## YSr2SbO6 in C2/m, monoclinic, with the lattice vectors of Sr2ScSbO6
HSE06 hybrid DFT results
calculated E_g^dir: 6.522 eV

## AlSc3N4 in Pmmn, orthorhombic
HSE06 hybrid DFT results
calculated E_g^dir: 1.316 eV

## gamma-indium monoselenide, ε_biax = -1.2% in the (0001) plane
rev-vdW-DF2 results
calculated E_g^dir: 0.371 eV
experiment: unstrained InSe (rhombohedral, R3m): smallest direct gap 1.35 eV

## wurtz-stannite Cu2MgSiSe4
HSE06 hybrid DFT results
calculated E_g^dir: 2.126 eV

## Ge2AlTaO6 in Pmm2, orthorhombic
HSE06 hybrid DFT results
calculated E_g^dir: 3.438 eV

## MgB2GeO6 in R-3, rhombohedral
evGW0@r2SCAN results
calculated E_g^dir: 8.067 eV

## ZnCdGeO4 in Imma, orthorhombic
evGW0@PBEsol results
calculated E_g^dir: 2.136 eV

## yttrium tantalate (YTaO4) in C2/m, monoclinic
r2SCAN meta-GGA results
calculated E_g^dir: 4.956 eV
experiment: YTaO4 (C2/c): band gap 5.0 eV (transmittance)

## InYS3 in Cmc2_1, orthorhombic
r2SCAN+D3(BJ)-ATM+SOC results
calculated E_g^dir: 2.285 eV

## AlIn4PAs4 in Imm2, orthorhombic, P = 4.5 GPa
GW (G₀W₀@PBE) results
calculated E_g^dir: 1.188 eV

## Zn3MgTe4 in R3m, rhombohedral
B1WC results
calculated E_g^dir: 2.132 eV
experiment: Zn3MgTe4 (alloy, F-43m): band gap 2.4 eV (UV-vis-NIR transmittance)

## ZrSeH2 in R3m, on the lattice of ZrSH2
HSEsol results
calculated E_g^dir: 0.887 eV

## LuLiC2O6 in R-3, rhombohedral, ε_[0001] = +2.4%, uniaxial
DFT-LDA results
calculated E_g^dir: 4.878 eV

## InAl5As3P3 in P3m1
DFT-LDA results
calculated E_g^dir: 1.074 eV

## Sr2InTaO6 in Fm-3m, on the lattice of Sr2FeTaO6
r2SCAN meta-GGA results
calculated E_g^dir: 5.187 eV
experiment: unstrained Sr2InTaO6 (P21/c): band gap 3.84 eV (powder, diffuse reflectance)

## cubic BaF2 in Fm-3m, started as C2/m
DFT (PBEsol) results
calculated E_g^dir: 6.951 eV
experiment: smallest direct gap 11.0 eV (far-UV reflectance)

## CFC-13 (CClF3) in Cmc2_1, orthorhombic, P = 4 GPa
HSE06+D3 results
calculated E_g^dir: 8.811 eV

## Sn2HfS6 in R-3, rhombohedral, P = 0.5 GPa
DD-r2SCANH results
calculated E_g^dir: 2.158 eV

## spinel zinc gallate
LDA (VWN) results
calculated E_g^dir: 2.764 eV

## AlB7N8 in P3m1, trigonal
RS-DDH results
calculated E_g^dir: 6.508 eV

## Sb4Se4BrCl3 in P3m1, -3.6% uniaxial strain along [1-100], other dimensions held
PBEsol+D3(BJ) results
calculated E_g^dir: 0.839 eV

## PbAgCl3 in Pm, monoclinic
DFT-LDA results
calculated E_g^dir: 2.790 eV

## SnPb3S4 in Amm2, orthorhombic, ε_biax = +0.8% in the (001) plane
HSE06 hybrid DFT results
calculated E_g^dir: 1.492 eV

## Mg2LiTlSe4 in Cm
RS-DDH results
calculated E_g^dir: 1.642 eV